DFT results

r²SCAN predicts that tetragonal Mo2AlB2 (space group P4/mbm, no. 127) has a formation energy of -0.51 eV per atom.
r²SCAN predicts that orthorhombic Cs2CaSnO4 (space group Pnma, no. 62) has an electronic permittivity by r2SCAN of 3.09.
r²SCAN predicts that orthorhombic CsNbN2 (space group Ima2, no. 46) (spin-paired calculation) has a density of 4.99 g/cm³ and a cohesive energy of 5.18 eV/atom.
r²SCAN gives SrAuGe3 (space group I4mm) a volume of 21.7 Å³ per atom.
HSE06 predicts that orthorhombic BeTh2O4Se (space group Pbcm, no. 57) has a formation energy of -3.33 eV per atom.
rev-vdW-DF2 gives Bi2GeTe4 (space group R3m) a density of 7.22 g/cm³. In experiments on Bi2GeTe4 (hexagonal, R-3m), the density is 7.54 g/cm³.
r²SCAN gives cubic GeS (space group P213, no. 198) an electronic permittivity by r2SCAN of 9.43. Measurements on GeS (Pnma) find an electronic permittivity of 14.8 (along c).
r²SCAN predicts that α-Mg3Bi2 (space group P-3m1, no. 164) has a net magnetic moment of 0.00 μB per atom.
HSE06 gives monoclinic K2Ti2O5·2H2O (space group C2/m, no. 12) a theoretical least direct gap of 5.13 eV.
r²SCAN predicts that pyrite PtP2 has a volume of 15.6 Å³ per atom. As measured, it has a volume of 15.40 Å³/atom (diffraction).
r2SCAN+rVV10 predicts that BeSO4 (space group P-43n) has a formation energy of -1.99 eV per atom. Experimentally, BeSO4 (α, I-4) has a formation enthalpy of -2.0818 eV/atom (298 K).
HSE06 predicts that orthorhombic KBr2Cl (space group Pnma, no. 62) has a theoretical band gap of 3.50 eV.
r2SCAN+rVV10 predicts that cubic Cs2PdCl6 (space group Fm-3m, no. 225) has a mean electron effective mass of 0.93 electron masses.
r²SCAN gives trigonal Li2ZrP2 (space group P-3m1, no. 164) (temperature: 600, doping: 21) a conductivity mass with 10²¹ electrons per cm³ at 600 K of 0.49 mₑ, a complexity factor with 10²¹ electrons per cm³ at 600 K of 4.5, a conductivity mass with 10²¹ holes per cm³ at 600 K of 0.41 mₑ, a complexity factor with 10²¹ holes per cm³ at 600 K of 3.7 and a two-signed Seebeck coefficient at 600 K of 9 μV/K.
r2SCAN with spin-orbit coupling predicts that rhombohedral La2OsI2 (space group R-3m, no. 166) has an inversion energy by r2SCAN (negative if inverted) of 0.33 eV.
linear response in PBEsol predicts that orthorhombic CaBN (space group Cmcm, no. 63) has an electron-phonon coupling λ of 0.37.
r2SCAN, from the Fermi surface predicts that FeNiPtGe (space group Pmmm) has a mean plasma frequency of 2.17 eV.
r²SCAN predicts that IrI4F2 (space group I4/mmm) has a width of the clear window above the lowest plasmon of 1.05 eV, a width of the hyperbolic range of photon energy of 1.73 eV, a chroma C* of 2, a lightness L* of 72, a redness a* of -1 and a yellowness b* of -2.
a learned potential gives cubic SrBe3P3 (space group Pm-3n, no. 223) a height above the crystal of the lowest other structure that a search finds, as a learned potential, and not DFT, relaxes both of -14 meV per atom.
r²SCAN predicts that MgGa2 (space group P63/mmc) has a root-mean-square Fermi velocity of 8.71 10⁵ m/s and a ratio of the middle to the lowest plasma frequency of 1.2.
r2SCAN+rVV10 predicts that rhombohedral Na4SrAs2 (space group R-3m, no. 166) has a static dielectric constant of 17.4.
r²SCAN predicts that monoclinic SmO(OH) (space group P21, no. 4) has a volume of 12.0 Å³ per atom.
r²SCAN predicts that monoclinic MgBe2F6 (space group C2, no. 5) has an electronic permittivity of 1.73, a lowest optical vibration at Γ of 62 cm⁻¹ and a highest vibration at Γ, with the longitudinal shift of 987 cm⁻¹.
the Wannier-Mott model (on r2SCAN's masses and permittivity) predicts that tetragonal Cu2ZnSiTe4 (space group I-4, no. 82) has a radius of the exciton by the Wannier-Mott model of 69.7 Å and a binding energy of the exciton by the Wannier-Mott model of 0.010 eV.
rev-vdW-DF2 predicts that tetragonal KCu2Se2 (space group I4/mmm, no. 139) has a density of 5.07 g/cm³, an energy above competing phases of -21 meV/atom and a states at Fermi level of 0.55 per eV per atom.
r2SCAN+rVV10 predicts that orthorhombic K3BN2 (space group Pnnm, no. 58) has a volume of 18.4 Å³ per atom.
r²SCAN gives tetragonal LiCu2VS4 (space group P-42m, no. 111) a density of 3.05 g/cm³ and a cohesive energy of 4.14 eV/atom.
r²SCAN predicts that monoclinic IrSbAs (space group P21/c, no. 14) has a static dielectric constant of 26.5.
HSE06 predicts that tetragonal KAlF4 (space group P4/mbm, no. 127) has a theoretical least direct gap of 9.57 eV.
r²SCAN predicts that orthorhombic YRu2SiC (space group Cmcm, no. 63) has a volume of 14.9 Å³ per atom.
r²SCAN predicts that CaPd3H (space group Pm-3m) has a volume of 14.1 Å³ per atom.
HSE06 predicts that rhombohedral RbTaO3 (space group R3m, no. 160) has a volume of 13.2 Å³ per atom. Experiment gives RbTaO3 (C2/m) a volume of 16.53 Å³/atom (diffraction).